DFT results

* tetragonal CdF2 (P42/mnm, tetragonal), ε_biax = -1.2% in the (001) plane: PET-MAD-S 1.6 (machine-learned potential) volume 15.0 Å^3/atom [measured: unstrained CdF2 (Fm-3m): volume 13.03 Å³/atom (diffraction)]
* tetragonal VMoC2 (P4/mmm, tetragonal), ε_biax = +2.25% in the (110) plane: PET-OMAD-S (machine-learned potential) volume 9.8 Å^3/atom